With r2SCAN meta-GGA, we obtain for 2H-CuAlO2 (P63/mmc) (-3.6% biaxial strain in the (0001) plane, other dimensions held) a calculated direct gap E_g,dir of 2.705 eV.

With DFT (PBEsol), we obtain for Ni2Mn3Si (#227) ((001) plane strained biaxially by +1.5%) a volume of 12.3 Å^3/atom.

Calculations on HgCdSeTe (#160) (ε_biax = +3% in the (0001) plane, all other strains zero) with PBEsol+D3(BJ) yield a calculated E_gap of 0.00 eV.

Calculations on alpha-cristobalite SiO2 (P41212) (-1.5% biaxial strain in the (001) plane) with DFT (PBEsol) yield a cell parameter a of 4.970 Å, a c of 6.998 Å, a volumetric mass density of 2.308 g/cm3, a mean nearest-neighbor separation of 1.620 Å, a shortest bond length from Si to its first coordination sphere of 1.620 Å and a first-shell Si bond distance (max.) of 1.621 Å. Measurements on unstrained SiO2 (cristobalite, tetragonal, P41212) find a density of 2.3 g/cm³. Measurements on unstrained SiO2 (α-cristobalite, P41212) find a = 4.971, c = 6.928 Å.

Calculations on ZrEuC4 (#12) with r2SCAN meta-GGA yield a DOS at E_F of 0.319 states/eV per atom, a near-E_F spin polarization of 35.57 % and a largest local spin magnetic moment μ_spin of 6.450 Bohr magnetons.

Calculations on Sb2PCl (#156) with DFT (PBEsol) yield a cell parameter a of 3.790 Å, a c of 23.79 Å, a volumetric mass density of 5.219 g/cm3, a mean nearest-neighbor separation of 2.785 Å, a shortest bond length from P to its first coordination sphere of 2.585 Å and a first-shell P bond distance (max.) of 2.637 Å.

Calculations on Co4GeSi (#187) with r2SCAN meta-GGA yield a density of states N(E) averaged over approximately E_F ± 0.2 eV of 0.812 states/eV per atom.

With DFT (PBEsol), we obtain for copper(I) gallium oxide (#160) (ε_biax = +3% in the (0001) plane, all other strains zero) a calculated E_gap of 0.00 eV. In experiments on unstrained CuGaO2 (phase not stated), the optical gap is 3.6 eV (direct absorption edge, at F and L points).

Calculations on Al4GaAs4Sb (#160) ((0001) plane strained biaxially by -1.6%) with DFT (PBE) yield an ε_⊥ (normal to the (0001) plane) of 0.779 %.

With PET-OMat-S (machine-learned potential), we obtain for ST12 germanium a volume of 21.7 Å^3/atom. In the lab, it shows a volume of 20.45 Å³/atom (diffraction).

With SevenNet-l3i5 (machine-learned potential), we obtain for Ti2Ta4C3N3 (#189) a Voigt–Reuss–Hill shear modulus of 138.8 GPa, a Young's modulus (Voigt–Reuss–Hill average) of 358.4 GPa, an elastic constant C11 of 472.0 GPa, an elastic constant C12 of 203.8 GPa, an elastic constant C13 of 143.5 GPa and an elastic constant C33 of 662.6 GPa.

With DFT (PBEsol), we obtain for wurtzite aluminium antimonide an effective mass of electrons of 0.15 m_e. Experimentally, AlSb (F-43m) has an electron mass of 0.3 m_e (mean value).